Simulation summary

[N12] Sc5TiRu8In2 in P2/m: atomic volume = 15.8 Å³/atom
[r2SCAN] CoLaZn₃ in Pm3̄m, 15 GPa (remark: doubtful): atomic volume = 16.9 Å³/atom
[PBEsol] Au₂BiCl₆Tl in R3̄ (remark: doubtful: it relaxed to a cell whose proportions differ from the given one's by over 8%): atomic volume = 30.3 Å³/atom
[r2SCAN+rVV10] CTe₂ in Ibam, input structure in space group C2/c: atomic volume = 33.6 Å³/atom
[r2SCAN+D3(BJ)] alpha-As: atomic volume = 21.5 Å³/atom [expt.: volume 21.33 Å³/atom (78 K, diffraction)]
[HSE06+D3] C₂N₂S in Cmce: atomic volume = 20.2 Å³/atom [expt.: C2N2S (Pbca): volume 18.88 Å³/atom (diffraction)]
[MACE-MPA-0 (machine-learned potential)] Ge₄MnNi₃Y₂ in P4̄m2, (001) in-plane biaxial strain of -1.6%: atomic volume = 16.4 Å³/atom
[PET-OMAD-S (machine-learned potential)] HfO₃Sr in Cmcm, under uniaxial strain of +2% in the [100] direction: atomic volume = 20.8 Å³/atom
[rVV10] C₁₂H₄Br₄Se₂S₄ in P1̄: atomic volume = 16.4 Å³/atom
[r2SCAN] ZnSe in P42/mnm: atomic volume = 23.9 Å³/atom [expt.: ZnSe (F-43m): volume 22.76 Å³/atom (diffraction)]
[PET-OMat-S (machine-learned potential)] AuIn₄Y₅ in P4/mmm: atomic volume = 26.0 Å³/atom
[PBEsol] Rh₄Y₃Zr in P4/mmm: atomic volume = 18.9 Å³/atom
[PBEsol] AsCsNaRb in P6₃mc, 2 GPa: atomic volume = 32.9 Å³/atom
[PBEsol] As₅BGa₃In in R3m, 2 GPa: atomic volume = 21.3 Å³/atom
[rev-vdW-DF2] Al₄Ga₄Se₇Te in P3m1: atomic volume = 25.7 Å³/atom
[CHGNet 0.3.0 (machine-learned potential)] A15 V3Si in Pm-3n, +0.5% uniaxial strain along [110]: atomic volume = 13.0 Å³/atom [expt.: unstrained V3Si (Pm-3n): volume 13.24 Å³/atom (diffraction)]
[PET-MAD-S 1.6 (machine-learned potential)] LaSc3As4Se4 in Pm, +1.5% biaxial strain in the (010) plane: atomic volume = 22.0 Å³/atom
[r2SCAN] AgCo₃NbNi in R3m (remark: doubtful): atomic volume = 12.8 Å³/atom
[vdW-DF2] Cd₂S₃Sn₄Te₃ in P2/m: atomic volume = 31.8 Å³/atom
[PBEsol] Pb4Zn2Se5Te in P3m1: atomic volume = 32.2 Å³/atom
[LDA] CuAu-ordered CuInS₂, (001) in-plane biaxial strain of +0.8%: atomic volume = 20.2 Å³/atom [expt.: unstrained CuInS2 (I-42d): volume 21.22 Å³/atom (diffraction)]
[HSE06] AsLa₃S₃ in P2₁/m: atomic volume = 29.0 Å³/atom
[SevenNet-0+D3(BJ) (machine-learned potential)] C₅H₄I₂OS₂ in C2/c: atomic volume = 15.1 Å³/atom
[MACE-MPA-0 (machine-learned potential)] Cu3BiO4 in I-42m: atomic volume = 12.0 Å³/atom